Computed values

Sn7Si5 (P3m1), at 1.5 GPa by PBE -> volume 28.8 Å³ per atom
Sn3TiS4Se4 (Cm), +3% uniaxial strain parallel to [100] by PET-OMAD-S (machine-learned potential) -> volume 24.1 Å³ per atom
Cu8HfSc3 (R3m) by r2SCAN -> volume 14.7 Å³ per atom
Al3ScZn2O8 (Cm) by SevenNet-l3i5 (machine-learned potential) -> volume 10.6 Å³ per atom
TaO2 (Fm-3m), at 6 GPa by PBEsol -> volume 9.9 Å³ per atom [experiment: TaO2 (I41/a) at ambient pressure: volume 11.31 Å³/atom (diffraction)]
TiCd2GeO6 (R3), -1% isotropic strain within the (0001) plane by SevenNet-0 (machine-learned potential) -> volume 12.0 Å³ per atom
ordered Hf0.5Zr0.5Se2 (I-4m2) by PBEsol -> volume 25.3 Å³ per atom
V6GaSi (Pm-3), +1.5% biaxial strain in the (001) plane by PBE -> volume 13.6 Å³ per atom
Cr2K3O2F7 (C2/c) by PBE+U -> volume 15.8 Å³ per atom
AcBr3 (P63/m) by PET-OMat-S (machine-learned potential) -> volume 34.6 Å³ per atom [experiment: volume 33.06 Å³/atom (diffraction)]
Hf5C4N (R-3m) by MACE-MPA-0 (machine-learned potential) -> volume 12.4 Å³ per atom
ordered KTa0.5Nb0.5O3 (P4/mmm) by LAK -> volume 13.0 Å³ per atom